Computed values

| Crystal | Symmetry | System | experiment | Functional | Remark | Result |
|---|---|---|---|---|---|---|
| ordered Rb₁.₅KLi₀.₅P | R-3m | - | - | mBJ | - | electron band mass 0.30 m_0 |
| C12H16ZnN2S8 | C2/m | - | - | r²SCAN+D3(BJ) | - | lowest zone-centre optic mode frequency (negative when imaginary) -25.14 cm^-1; orientationally averaged electronic relative permittivity ε_r,∞ 3.592; static refractive index n(0) averaged over directions 1.895 |
| Cu₇Fe | Fm-3m | - | - | DFT-PBEsol | not the ground state | ΔH_f 0.12 eV/atom |
| CuAu-ordered CuInS₂ | P-4m2 | under biaxial strain of -1.6% in the (001) plane | unstrained CuInS2 (I-42d): band gap 1.55 eV (bulk) | GW (G0W0 from HSE06) | - | theoretical band gap 1.05 eV |
| CrB-type BMn | - | under biaxial strain of +1.6% in the (010) plane | unstrained BMn (Cmcm): saturation moment per atom 0.77 μB (10 K, vibrating-sample magnetometry) | vdW-DF2 | - | magnetization M 0.78 μB per atom |
| BaIrRhO6 | P-31m | - | - | DFT-PBEsol | - | magnetization M 0.01 μB per atom |
| CoNiCu | P3m1 | at 4 GPa | - | optB88-vdW | - | magnetization M 0.68 μB per atom |
| La4PTe3 | I4/mmm | - | - | DFT (LDA) | doubtful: it includes the strain energy of another functional's geometry | E − E(Cmmm) 40.43 meV per atom |